tetragonal CuSr2O4 in I4/mmm, nickel replacing copper, sublattice concentration 1/5 / DFT (LDA) (remark: doubtful) / density of states within about 0.4 eV of the Fermi level: 0.470 states/eV per atom / spin polarisation near the Fermi level: -9.42 %
spinel Sc2MgS4 / DFT-r2SCAN / mean electron mass: 0.57 m_e
ordered Mo0.25W0.75Se2, nanosheet / WC / electron affinity: 3.67 eV
monoclinic Ni3Pt2 in C2/m, (001)-oriented surface, 4.1 Å slab / DFT-PBEsol / net moment: 0.66 μB/atom
rhombohedral ordered GaP0.6As0.4 in R3m / PBEsol+D3(BJ) (remark: doubtful: it includes the strain energy of another functional's geometry) / energy of formation: -0.30 eV/atom
monoclinic Zn6Se3TeS2 in P2 / DFT-r2SCAN / lattice constant a: 6.924 Å / lattice constant b: 3.921 Å / lattice constant c: 9.052 Å
tetragonal HfGeO4 in I4_1/a, aluminum replacing germanium, 25% Al-doped / DFT-PBE / lattice constant a: 4.894 Å / lattice constant c: 10.55 Å / mean distance from the doped site to its 4 nearest neighbours: 1.813 Å / change in volume per atom: -0.217 %
rhombohedral Mn3MgLi2O8 in R-3m, neutral interstitial hydrogen, 28-atom simulation cell / DFT-PBE / net spin moment of the cell: 17 μB / largest spin moment on one atom: 2.383 μB
4H-SnSe2, nanosheet, 1-layer-thick film / r²SCAN+D3(BJ) / calculated band gap: 1.05 eV; vs experiment: SnSe2 (P-3m1): band gap = 1.0 eV (n-type)
beta-Si3N4 in P63/m, C substituting for N (site 1 of 2), 1 in 24 / DFT-PBE / calculated widest gap near the Fermi level: 2.802 eV / calculated gap between filled and empty levels: 0.884 eV; vs experiment: undoped Si3N4 (amorphous): band gap = 5.0 eV (stoichiometric)
orthorhombic GeSnSTe in Amm2, nanosheet, layer count 3 / r²SCAN+rVV10 (remark: doubtful) / work function: 4.48 eV
rhombohedral LiPF6 in R-3, neutral fluorine vacancy, +3% biaxial strain in the (0001) plane of the ordered structure, 32-atom supercell / MS2 / net spin moment of the cell: 1 μB / largest spin moment on one atom: 0.304 μB
rhombohedral Bi2SSeTe in R3m, nanosheet, 1-layer-thick film / PBE+D3(BJ) / energy of formation: -0.30 eV/atom
orthorhombic Al3As2P in Cmc2_1 / revPBE / static permittivity: 11.1
ZrTaNbN3 in Cm / DFT-PBE / mean distance from Zr to its 6 nearest neighbours: 2.266 Å
trigonal ordered In0.5Ga0.5Sb in P3m1, (11-20)-oriented surface, 4.5 Å slab / DFT-PBEsol / electron affinity: 3.58 eV
Al5InN6 in P31m, (10-10) surface, 14.4 Å film / DFT-r2SCAN / ionization energy: 6.25 eV
thenardite (Na2SO4) in Fddd / DFT-PBE / volume: 13.2 Å³/atom; vs experiment: volume = 12.67 Å³/atom (diffraction)
trigonal NiCo2Si6 in P-3m1, neutral cobalt vacancy, 36-atom simulation cell / DFT-PBEsol / density of states within about 0.4 eV of the Fermi level: 0.228 states/eV per atom
InN, (11-20) film, about 7 Å thick, with Al for the outermost In / RPBE / ionization energy: 5.34 eV
rhombohedral MnS in R-3m, neutral interstitial hydrogen, 28-atom simulation cell / PW91 / net spin moment of the cell: 1 μB / largest spin moment on one atom: 4.098 μB
InP, (110)-oriented surface, 8.4 Å slab / DFT-r2SCAN / electron affinity: 3.94 eV; vs experiment: electron affinity = 4.4 eV ((110) face, derived from the photoelectric threshold)
monoclinic NiPtGeSi in P2_1/m, (010)-oriented surface, 7.1 Å slab / DFT (LDA) (remark: doubtful: it includes the strain energy of another functional's geometry) / surface energy: 1.91 J/m2
GaBP2 in R3m, Si substituting for Ga, under +1% of biaxial strain in the (0001) plane ({111} on the underlying cubic axes), 1 in 7 / PET-OMat-S (machine-learned potential) / substitution energy: 0.18 eV
hexagonal MoTaSe4 in P-6m2, arsenic replacing selenium (next to 3 Mo), sublattice concentration 1/16 / PBE+D3(BJ) / substitution energy: 1.41 eV
YScTa2O8 in P2 / DFT-r2SCAN (remark: doubtful: it includes the strain energy of another functional's geometry) / energy of formation: -3.50 eV/atom
tetragonal RuCo in P4/mmm, (110)-oriented surface, 3.6 Å slab / DFT-PBE / work function: 4.35 eV
Sc2InAlGaN5 in Cm / DFT-PBE / hole mass (harmonic mean over directions): 0.496 m_e / energy of mixing from Sc2InAl2N5 and Sc2InGa2N5 in the Cm structure: -1.718 meV/atom
GeTe3S in Cm, sheet, 1 layer / rev-vdW-DF2 / energy of formation: 0.05 eV/atom
wurtzite CdSe in P6_3mc, neutral selenium vacancy, 36-atom simulation cell / DFT-PBEsol / calculated widest gap near the Fermi level: 1.124 eV / calculated gap between filled and empty levels: 1.124 eV; vs experiment: undoped CdSe (P63mc): band gap = 1.74 eV (300 K)
orthorhombic ordered Ta0.5Nb0.5P in Imm2, (010)-oriented surface, 5.0 Å slab / DFT-r2SCAN / surface energy: 2.88 J/m2
InGaSe2 in R3m / DFT (LDA) (remark: without LO-TO splitting) / top optical phonon: 274 cm-1